crystal; space group; system; theory; remark; result; experimental value
GeN4Si2; Cc, #9; uniaxial strain ε = -3% along [001]; DFT (PBEsol); -; "energy relative to the unstrained cell 13.33 meV/atom; uniaxial stress, positive in tension -13.97 GPa"; -
CsNSe; Amm2, #38; -; DFT (r2SCAN); -; formation energy 0.2 eV/atom; -
Cu2La; P6/mmm, #191; at 3 GPa; PET-OMat-S (machine-learned potential); without LO-TO splitting; highest zone-center phonon frequency 189 cm-1; -
BP; P-6m2; -; rev-vdW-DF2; -; bulk modulus 71 GPa; BP (F-43m): bulk modulus 172 GPa
SeTeZn2; P3m1, #156; ε_biax = +1.5% in the (11-20) plane; GLLB-SC; -; computed smallest direct gap 0.758 eV; unstrained ZnSe0.5Te0.5 (alloy, F-43m): band gap 2.12 eV
Al2LaO6Y; P4/mmm, #123; -; LDA (VWN); -; computed smallest direct gap 3.458 eV; -
B3Cd4O10Sb; Cm, #8; -; MACE-MPA-0 (machine-learned potential); -; bulk modulus 78 GPa; -
Cd2MgS2Se; P3m1, #156; -; DFT (PBEsol); -; bulk modulus 57 GPa; -
AuCuPd2Sn2; P-3m1, #164; at 2.5 GPa; DFT (PBE); -; computed band gap 0.0 eV; -
AsPSnZn; I212121, #24; uniaxial strain ε = -0.75% along [001]; DFT (PBEsol); -; "lattice constant a 5.725 Å; lattice constant b 5.753 Å; lattice constant c 11.43 Å; density 5.117 g/cm³; mean distance to the nearest neighbour 2.426 Å; shortest distance from As to its first shell of neighbours 2.446 Å"; -
hexagonal-diamond Ge; P63/mmc; -; DFT (PBE); -; "lattice constant a 4.058 Å; lattice constant c 6.686 Å; density 5.059 g/cm³; mean distance to the nearest neighbour 2.489 Å"; "Ge (P63/mmc): a = 3.986, c = 6.577 Å (nanostructure, synchrotron X-ray diffraction); Ge (diamond, Fd-3m): density 5.327 g/cm³ (298 K)"
C2GeSi9; Cm, #8; -; PET-OMAD-S (machine-learned potential); -; "shear modulus (Hill average) 63.36 GPa; Young's modulus (Hill average) 158.8 GPa; Poisson's ratio (Hill average) 0.253; Vickers hardness (empirical estimate) 9.568 GPa; longitudinal speed of sound in a polycrystal 8.065 km/s; transverse speed of sound in a polycrystal 4.636 km/s"; -
ZnSiN2; P-6m2; at 12 GPa; DFT-LDA; -; "density of states within about 0.2 eV of the Fermi level 0.254 states/eV per atom; mean Fermi velocity 5.518 10⁵ m/s"; -
AlGa2InSb4; Cm, #8; uniaxial strain ε = +1.5% along [100]; DFT (PBE); -; volume 32 Å³/atom; -
D03 Fe3Si; -; -; MACE-MPA-0 (machine-learned potential); -; volume 11 Å³/atom; volume 11.24 Å³/atom (diffraction)
N2TiZr; R-3m, #166; +2% (0001) biaxial strain, out-of-plane dimension fixed; DFT (PBEsol); -; computed band gap 0.0 eV; -
BiSbTe3; C2/m; -; DFT-LDA; doubtful; density of states within about 0.2 eV of the Fermi level 0.067 states/eV per atom; -
Ag2Au3In3Pd4; P-3m1, #164; -; DFT (r2SCAN); -; formation energy -0.3 eV/atom; -
2H-CSi; P63mc, #186; ε_biax = +2% in the (0001) plane; PET-OMAD-S (machine-learned potential); -; volume 11 Å³/atom; unstrained CSi (P63mc): volume 10.34 Å³/atom (diffraction)
Ir2LiNaO4; P2/m, #10; ε_biax = +2.4% in the (010) plane; WC; doubtful; hole mass (harmonic mean over directions) 2.660 m_e; -
YInAlN3; I4mm; -; DFT (PBE); doubtful; mean electron effective mass 0.20 m_e; -
AgS4Sc2; I4/mmm, #139; -; DFT (PBE); -; formation energy -0.8 eV/atom; -
GaInSe2; -; 2D sheet, ΔL/L_0 = +1.6% along the in-plane direction orthogonal to a shortest lattice vector, other dimensions clamped; PET-OMat-S (machine-learned potential); -; "energy relative to the unstrained cell 1.468 meV/atom; uniaxial stress, positive in tension 0.850 N/m"; -
TiSiN2O; Cc; at 8 GPa; DFT (PBEsol); -; mean electron effective mass 2.05 m_e; -